{"compound": "magnesium metagermanate ilmenite", "method": "HSE06", "theoretical minimum direct energy gap [eV]": 5.75, "theoretical band-gap energy (incl. SOC) [eV]": 5.63, "experiment": "MgGeO3 (Pbca): optical gap = 5.68 eV (polycrystal, 295 K, diffuse reflectance)"}
{"compound": "triclinic AuTl3O6", "space_group": "P-1, no. 2", "method": "r2SCANh", "theoretical minimum direct energy gap [eV]": 0.78, "density ρ [g/cm3]": 11.14, "energy above the convex hull of competing phases [meV per atom]": 24}